PBEsol gives BaLuIn2 in P4/mmm a DOS near E_F (about ±0.2 eV) of 0.703 states/eV per atom and a mean magnitude of the group velocity on the Fermi surface of 4.499 10⁵ m/s.

v2-sregTM predicts that SiGe in No. 166 (+1.5% isotropic strain within the (0001) plane) has a calculated min. direct gap of 0.512 eV.

r2SCAN+SOC gives YFe2GeSi in I4mm (+1.5% biaxial strain in the (001) plane, other dimensions held) (remark: doubtful: the cells may be in different spin or electronic states, so their differences needn't come from the stated change) a net magnetization of 0.72 μ_B/atom.

PBEsol predicts that InAlBAs3 in Pmn21 (remark: without LO-TO splitting) has a highest-frequency Γ mode without LO–TO splitting of 587 cm^-1.

PET-OMAD-S (machine-learned potential) gives Sn2SeTe in No. 166 a lowest Γ-point phonon frequency excluding acoustic modes (imaginary reported as negative) of 22.29 cm^-1.

r2SCAN gives Nb2Si in No. 140 (constrained to the Zr2Si lattice) a mean distance to the closest neighbouring atom of 2.748 Å and an average nearest-neighbor distance at the 15-coordinate Nb site of 3.218 Å.

r2SCAN gives Ba2LaTaO6 in No. 148 (-1% isotropic strain within the (0001) plane) a ΔE vs. the undeformed cell of 2.237 meV atom⁻¹ and an average in-plane stress (tensile positive) of -2.203 GPa.

PBEsol gives LiO in No. 189 a cell volume per atom of 8.1 Å³/atom. Measurements on LiO (P63/mmc) find a volume of 8.47 Å³/atom (diffraction).

rVV10 predicts that CdN2F2 in No. 12 has a calculated band gap of 4.02 eV.

r2SCAN+rVV10 gives HfMo2Se5Te in No. 8 a mass per unit volume of 7.061 g/cm3, a mean distance to the closest neighbouring atom of 2.579 Å, an a-axis lattice constant of 14.76 Å, a lattice parameter b of 3.455 Å, a cell length c of 8.787 Å and a ∠(a, c) of the conventional cell of 110.4 degrees.

PBEsol predicts that As3AlN4 in No. 160 (remark: without LO-TO splitting) has a highest-frequency Γ mode without LO–TO splitting of 943 cm^-1.

GW (G0W0 from PBEsol) predicts that MgCd4S5 in No. 82 has a calculated band gap of 2.35 eV.